Computed values

| Formula | Symmetry | experiment | Functional | Remark | Result |
|---|---|---|---|---|---|
| tetragonal CaMnSb2 | P4/nmm, #129 | - | DFT (r2SCAN) | - | site magnetic moment (max.) 4.11 μ_B; magnetisation μ_0M 0.00 T; abs((N_↑ − N_↓)/(N_↑ + N_↓)) at E_F 0.00 %; ferromagnetic stabilization energy relative to the lowest competing magnetic order -314 meV per magnetic atom |
| triclinic Ca4ReN4 | P-1, #2 | - | DFT (r2SCAN) | - | site magnetic moment (max.) 0.16 μ_B; magnetisation μ_0M 0.00 T; ferromagnetic stabilization energy relative to the lowest competing magnetic order -24 meV per magnetic atom |
| Cu2GaO2(BO3) | P21/c | - | r²SCAN+U | - | site magnetic moment (max.) 0.71 μ_B; magnetisation μ_0M 0.00 T; ferromagnetic stabilization energy relative to the lowest competing magnetic order -9 meV per magnetic atom |
| β-manganese dioxide | P42/mnm, #136 | ordered moment 2.34 μB (for Mn) | r²SCAN+U | - | site magnetic moment (max.) 2.52 μ_B; magnetisation μ_0M 0.00 T; ferromagnetic stabilization energy relative to the lowest competing magnetic order -31 meV per magnetic atom |
| tetragonal MgMnGe | P4/nmm, #129 | ordered moment 3.3 μB (for Mn, give or take 0.1, if the moments lie in the basal plane, at 2 K, by neutron diffraction) | DFT (r2SCAN) | - | site magnetic moment (max.) 3.58 μ_B; magnetisation μ_0M 0.00 T; abs((N_↑ − N_↓)/(N_↑ + N_↓)) at E_F 0.00 %; ferromagnetic stabilization energy relative to the lowest competing magnetic order -151 meV per magnetic atom |
| hexagonal Pa2ZnAl3 | P63/mmc, #194 | - | DFT (r2SCAN) | the magnetic order is undecided | site magnetic moment (max.) 0.45 μ_B; magnetisation μ_0M 0.12 T; abs((N_↑ − N_↓)/(N_↑ + N_↓)) at E_F 27 %; ferromagnetic stabilization energy relative to the lowest competing magnetic order 0.0 meV per magnetic atom |
| orthorhombic Zr6AlC4 | Cmcm, #63 | - | DFT (r2SCAN) | the magnetic order is undecided | site magnetic moment (max.) 0.05 μ_B; magnetisation μ_0M 0.02 T; abs((N_↑ − N_↓)/(N_↑ + N_↓)) at E_F 4 % |
| cubic gadolinia | - | - | DFT (r2SCAN) | the magnetic order is undecided | site magnetic moment (max.) 6.86 μ_B; magnetisation μ_0M 0.00 T; ferromagnetic stabilization energy relative to the lowest competing magnetic order -5 meV per magnetic atom |
| SrGdBi | P4/nmm | - | r²SCAN+rVV10 | the magnetic order is undecided | site magnetic moment (max.) 7.76 μ_B; magnetisation μ_0M 0.97 T; abs((N_↑ − N_↓)/(N_↑ + N_↓)) at E_F 17 %; ferromagnetic stabilization energy relative to the lowest competing magnetic order 3 meV per magnetic atom |
| tetragonal Mn4Fe2Ga3 | I4/mmm, #139 | - | DFT (r2SCAN) | - | site magnetic moment (max.) 3.45 μ_B; magnetisation μ_0M 0.00 T; abs((N_↑ − N_↓)/(N_↑ + N_↓)) at E_F 0.00 %; ferromagnetic stabilization energy relative to the lowest competing magnetic order -11 meV per magnetic atom |
| tetragonal Ce4MgN5 | I4/m, #87 | - | DFT (r2SCAN) | - | site magnetic moment (max.) 0.54 μ_B; magnetisation μ_0M 0.19 T; abs((N_↑ − N_↓)/(N_↑ + N_↓)) at E_F 79 %; ferromagnetic stabilization energy relative to the lowest competing magnetic order 11 meV per magnetic atom |
| orthorhombic CaNb3O6 | Immm, #71 | - | r²SCAN+rVV10 | - | site magnetic moment (max.) 0.17 μ_B; magnetisation μ_0M 0.00 T; ferromagnetic stabilization energy relative to the lowest competing magnetic order -10 meV per magnetic atom |
| hexagonal HfCr2 | P63/mmc, #194 | - | DFT (r2SCAN) | - | site magnetic moment (max.) 1.51 μ_B; magnetisation μ_0M 0.00 T; abs((N_↑ − N_↓)/(N_↑ + N_↓)) at E_F 0.00 % |
| cubic Pa2Co6B | Fm-3m, #225 | - | DFT (r2SCAN) | the magnetic order is undecided | site magnetic moment (max.) 0.23 μ_B; magnetisation μ_0M 0.07 T; abs((N_↑ − N_↓)/(N_↑ + N_↓)) at E_F 90 % |
| Sc2Mn3Al | C2 | - | DFT (r2SCAN) | - | site magnetic moment (max.) 3.63 μ_B; magnetisation μ_0M 0.00 T; abs((N_↑ − N_↓)/(N_↑ + N_↓)) at E_F 0.00 %; ferromagnetic stabilization energy relative to the lowest competing magnetic order -103 meV per magnetic atom |
| rhombohedral Mn3Co3Ga2 | R3m, #160 | - | DFT (r2SCAN) | - | site magnetic moment (max.) 3.41 μ_B; magnetisation μ_0M 0.74 T; abs((N_↑ − N_↓)/(N_↑ + N_↓)) at E_F 56 %; ferromagnetic stabilization energy relative to the lowest competing magnetic order -108 meV per magnetic atom |